When ZnSiO₃ [No. 72] is calculated with DD-RSH-CAM, the computed largest energy gap near the Fermi level is 8.312 eV and the computed electronic gap between occupied and empty levels is 8.312 eV.
When the point defect Pt_Tl (site 1 of 2) in Tl₂HgGeBr₆ [No. 146] (1-in-6 replacement) is calculated with HSE06 (remark: doubtful), the computed largest energy gap near the Fermi level is 1.411 eV.
We ran WC on Mg₆S₅Se [No. 12] and found that its computed largest energy gap near the Fermi level is 2.534 eV and its computed electronic gap between occupied and empty levels is 2.534 eV.
When the point defect Ge_Bi in Ca₄BiTe₂I [No. 139] (1-in-4 replacement) is calculated with HSE06 (remark: doubtful), the computed largest energy gap near the Fermi level is 0.725 eV and the computed electronic gap between occupied and empty levels is 0.555 eV.
We ran r2SCAN on the point defect Y_Ba in rhombohedral BaBiO₃ (1-in-6 replacement) and found that its computed largest energy gap near the Fermi level is 0.807 eV and its computed electronic gap between occupied and empty levels is 0.000 eV.
When the point defect O_F (site 2 of 3) in cryolite-type Na₃NiF₆ (1-in-24 replacement) is calculated with PBE0 (remark: doubtful: the cell isn't fully relaxed), the computed largest energy gap near the Fermi level is 3.941 eV, the computed electronic gap between occupied and empty levels is 3.941 eV, the net magnetic moment of the simulation cell (spin only) is 5 μB and the max. atomic spin moment ms is 0.913 μB.
We ran B3PW91 on K₂TiS₃ [No. 15] and found that its computed largest energy gap near the Fermi level is 2.536 eV and its computed electronic gap between occupied and empty levels is 2.536 eV.
We ran PBE0-1/3 on the point defect Sn_As in Cs₂Al₂As₂O₉ [No. 2] (1-in-8 replacement) (remark: doubtful) and found that its computed largest energy gap near the Fermi level is 4.629 eV.
When MgCd₂ZnO₄ [No. 8] is calculated with MN15, the computed largest energy gap near the Fermi level is 3.562 eV and the computed electronic gap between occupied and empty levels is 3.562 eV.
We ran HSE06 on SnHfSe₃ [No. 2] and found that its computed largest energy gap near the Fermi level is 0.435 eV and its computed electronic gap between occupied and empty levels is 0.435 eV.
When Ag4SiO4 [P42/n] is calculated with r2SCANh, the computed largest energy gap near the Fermi level is 1.672 eV and the computed electronic gap between occupied and empty levels is 1.672 eV.
When MgCd7O8 [P3m1] is calculated with HSE06, the computed largest energy gap near the Fermi level is 1.475 eV and the computed electronic gap between occupied and empty levels is 1.475 eV.
We ran HSEsol on I substituting for Br in CsBrF6 [R-3m] (1 in 4) and found that its computed largest energy gap near the Fermi level is 4.471 eV and its computed electronic gap between occupied and empty levels is 4.471 eV.
When the point defect V_N× in CuH₃NCl [No. 199] (calculated in a cell of 48 atoms) is calculated with r2SCAN, the computed largest energy gap near the Fermi level is 2.126 eV and the computed electronic gap between occupied and empty levels is 0.000 eV.
We ran HSE06+D3(BJ) on ZrSnS3Se [P3m1] and found that its computed largest energy gap near the Fermi level is 1.238 eV and its computed electronic gap between occupied and empty levels is 1.238 eV.
When undoped CdFe2O4 (Fd-3m) is measured, the band gap is 2.3 eV. When a neutral O interstitial in CdFe2O4 [I41/amd] (28-atom cell) is calculated with HSE06, the computed largest energy gap near the Fermi level is 2.862 eV, the computed electronic gap between occupied and empty levels is 2.862 eV, the net magnetic moment of the simulation cell (spin only) is 0.000 μB and the max. atomic spin moment ms is 4.186 μB.
We ran revPBE0 on the point defect V_O× (site 3 of 3) in Mg₅ZnO₆ [No. 164] (calculated in a cell of 48 atoms) and found that its computed largest energy gap near the Fermi level is 3.929 eV and its computed electronic gap between occupied and empty levels is 3.929 eV.
When the point defect Al_Ga (next to 2 As and 2 P) in InGa₃PAs₃ [No. 38] (1-in-12 replacement) is calculated with HISS, the computed largest energy gap near the Fermi level is 1.468 eV and the computed electronic gap between occupied and empty levels is 1.468 eV.
Experimentally, Ga2Te5 (I4/m) has a smallest direct gap of 1.36 eV (film, optical absorption corrected for scattering). We ran r2SCAN+D3(BJ)-ATM on Re substituting for Ga in Ga2Te5 [I4/m] (1 in 8) (remark: doubtful) and found that its computed largest energy gap near the Fermi level is 0.299 eV.
Experiment gives undoped MgCu2SiS4 (orthorhombic, Pmn21) a band gap of 3.2 eV. When the point defect Pb_Si in wurtzite-stannite MgCu₂SiS₄ (1-in-4 replacement) is calculated with DD-r2SCANH, the computed largest energy gap near the Fermi level is 1.879 eV and the computed electronic gap between occupied and empty levels is 1.879 eV.
As measured, undoped PtS (P42/mmc) has a band gap of 0.64 eV (thermal gap). When the point defect Nb_Pt in PtS [No. 131] (1-in-16 replacement) is calculated with HSE06 (remark: doubtful: the moment doesn't fit the electron count, so bands are partly filled on this k-mesh), the computed largest energy gap near the Fermi level is 0.482 eV, the computed electronic gap between occupied and empty levels is 0.000 eV, the net magnetic moment of the simulation cell (spin only) is 2 μB and the max. atomic spin moment ms is 1.242 μB.
We ran TASK on Ba₂ThCu₂Se₅ [No. 12] and found that its computed largest energy gap near the Fermi level is 1.542 eV and its computed electronic gap between occupied and empty levels is 1.542 eV.
In the lab, undoped Pb3O4 (red lead, P42/mbc) shows a band gap of 2.14 eV. When the point defect Te_Pb (3-fold site) in minium (Pb₃O₄) (1-in-12 replacement) is calculated with DD-r2SCANH, the computed largest energy gap near the Fermi level is 2.481 eV and the computed electronic gap between occupied and empty levels is 2.481 eV.
Experimentally, OsSi2 (Cmce) has a band gap of 1.4 eV (approximate, from intrinsic conduction, high-temperature resistivity). We ran DD-RSH-CAM on OsSi2 [Cmce] and found that its computed largest energy gap near the Fermi level is 1.130 eV and its computed electronic gap between occupied and empty levels is 1.130 eV.